Computed values

Formula; Space group; observed; Method; Mean atomic volume [Å^3/atom]
Fe3Rh4; I4/mmm; -; r2SCAN; 13
CuGaMo₂O₈; C2/c; -; r2SCAN; 11
Ce2BiSbTe2; P-4m2; -; r2SCAN+rVV10; 31
K₂Mn₃Br₂Cl₆; R3̄m; -; r2SCAN+U+rVV10; 27
CsMoO(P2O7); P21/c; volume 15.10 Å³/atom (diffraction); r2SCAN+U; 15
Co₄RhAl₅; P4/mmm; -; r2SCAN; 12
Sr₂IrPd₃Ge₄; P4̄m2; -; r2SCAN; 19
UAsS; P4/nmm; volume 20.18 Å³/atom (diffraction); r2SCAN; 21
La₃NiIn₁₁; P4/mmm; -; r2SCAN; 25
YCu₈Zn₄; I4/mmm; -; r2SCAN; 14
GaGe₂Sb; I4̄2d; -; r2SCAN+rVV10; 26
IrSeBr; P3m1; -; r2SCAN+rVV10; 23